We ran LDA on monoclinic ordered GeSe₀.₅Te₀.₅ [Cm] (ε_biax = -1% in the (010) plane) and found that its V/N is 23.3 A^3/atom.

We ran PET-OMat-S (machine-learned potential) on B2 ZnMn [Pm-3m] (ε_biax = -1.2% in the (001) plane) and found that its V/N is 13.6 A^3/atom. Experiment gives unstrained ZnMn (Pm-3m) a volume of 14.47 Å³/atom (diffraction).

We ran PET-OMAD-S (machine-learned potential) on trigonal InBN₂ [P3m1] (remark: doubtful: the cell is unstable against strain in DFT) and found that its C11 is 97.84 GPa, its C12 is 248.5 GPa, its C13 is 110.1 GPa, its C33 is 547.2 GPa and its C44 is 62.77 GPa.

We ran SevenNet-0+D3(BJ) (machine-learned potential) on monoclinic Li₂AgF₃ (lithium silver fluoride) [C2/m] and found that its formation energy is -2.23 eV/atom.

When trigonal HfTe₂ (hafnium telluride) [P-3m1] is calculated with LDA, the incompressibility is 38 GPa.

When W2V3C5 [I-4m2] is calculated with PET-MAD-S 1.6 (machine-learned potential), the V/N is 12.0 A^3/atom.

We ran PBE+D3(BJ) on 1T-HfS₂ [P-3m1] (ε_biax = +2.4% in the (0001) plane) (remark: without LO-TO splitting) and found that its highest Γ-point phonon frequency is 320 cm⁻¹. Experimentally, unstrained HfS2 (1T, P-3m1) has a highest zone-centre phonon of 337.4 cm⁻¹ (single crystal, 300 K, Raman scattering).

When tetragonal In₅GaP₆ (indium gallium phosphide) [P-4m2] is calculated with GGA-PBE, the V/N is 25.5 A^3/atom.

When tetragonal ordered Ni₃Ga₀.₅Al₀.₅ [P4/mmm] (ε_biax = -2% in the (001) plane) is calculated with GGA-PBEsol, the unit cell dimension a is 3.453 angstrom, the c is 7.229 angstrom, the theoretical density is 8.649 g/cc, the mean NN distance is 2.441 angstrom, the minimum first-shell distance around Al is 2.441 angstrom and the maximum distance from Al to its first-shell neighbors is 2.494 angstrom.

We ran GGA-PBE on tetragonal Rh-Cu-Al compound RhCuAl₂ [P4mm] (ε_biax = -2% in the (001) plane) and found that its unit cell dimension a is 3.194 angstrom, its c is 5.371 angstrom, its theoretical density is 6.678 g/cc, its mean NN distance is 2.504 angstrom, its minimum first-shell distance around Cu is 2.500 angstrom and its maximum distance from Cu to its first-shell neighbors is 2.762 angstrom.

When rhombohedral AlAgSSe [R3m] (ε_biax = -1.5% in the (0001) plane) is calculated with PET-OMAD-S+D3(BJ) (machine-learned potential), the V/N is 21.9 A^3/atom.

When Si2GeSn [P-4m2] (-3% uniaxial strain along [001], other dimensions held) is calculated with MACE-MPA-0 (machine-learned potential) (remark: without LO-TO splitting), the highest Γ-point phonon frequency is 332 cm⁻¹.

When a 2D form of BN (biaxial strain ε_∥ = +3%) is calculated with PET-MAD-S 1.6 (machine-learned potential) (remark: without LO-TO splitting), the highest Γ-point phonon frequency is 1109 cm⁻¹.

We ran GGA-PBEsol on orthorhombic Pd-Cu-Sn compound Pd₅CuSn₂ [Pmm2] (remark: doubtful: it includes the strain energy of another functional's geometry) and found that its formation energy is -0.45 eV/atom.

We ran GGA-PBEsol on Al3Ta3N8 [Pm] (-1.5% biaxial strain in the (001) plane) and found that its unit cell dimension a is 7.775 angstrom, its b is 3.254 angstrom, its c is 8.080 angstrom, its theoretical density is 6.680 g/cc, its mean NN distance is 1.893 angstrom and its minimum first-shell distance around N is 1.840 angstrom.

We ran GGA-PBE on Zn4Se3S [Pm-3m] and found that its V/N is 18.7 A^3/atom.

When rhombohedral ordered ScIn₀.₅Al₀.₅O₃ [R3] is calculated with MACE-MPA-0 (machine-learned potential), the arithmetic mean of the Voigt and Reuss shear moduli is 84.21 GPa, the aggregate Young's modulus Y (VRH) is 216.5 GPa, the C11 is 308.4 GPa, the C12 is 132.5 GPa, the C13 is 98.70 GPa and the C33 is 252.6 GPa.

We ran LDA on trigonal ordered ReS₁.₅Te₀.₅ [P3m1] and found that its net magnetic moment μ is 0.04 μB per atom.

We ran MACE-MPA-0+D3(BJ) (machine-learned potential) on hexagonal Y₅GaN₆ (yttrium gallium nitride) [P-6m2] and found that its formation energy is -1.46 eV/atom.

We ran CHGNet 0.3.0 (machine-learned potential) on a sheet of GeTe (remark: doubtful; without LO-TO splitting) and found that its highest Γ-point phonon frequency is 118 cm⁻¹.

We ran GGA-PBE on a 2D form of ordered W₀.₅Mo₀.₅Te₂ (biaxial strain ε_∥ = +2%) (remark: doubtful) and found that its average DOS within approximately ±0.2 eV of the Fermi level is 0.169 states/eV per atom.

We ran MACE-MPA-0 (machine-learned potential) on orthorhombic HfTaNb₂Si₈ (hafnium tantalum niobium silicide) [Imm2] and found that its lowest optical-branch frequency at the BZ center (negative for an imaginary mode) is 83.09 cm⁻¹.

When tetragonal RbCdSb (rubidium cadmium antimonide) [P4/nmm] (ε_biax = +1.2% in the (001) plane) is calculated with r²SCAN, the lowest optical-branch frequency at the BZ center (negative for an imaginary mode) is 40.35 cm⁻¹.

When rhombohedral ordered Sc₀.₄In₀.₂Ga₀.₄N [R-3m] (ε_biax = +2.25% in the (0001) plane) is calculated with LDA, the theoretical VBM–CBM gap is 0.87 eV.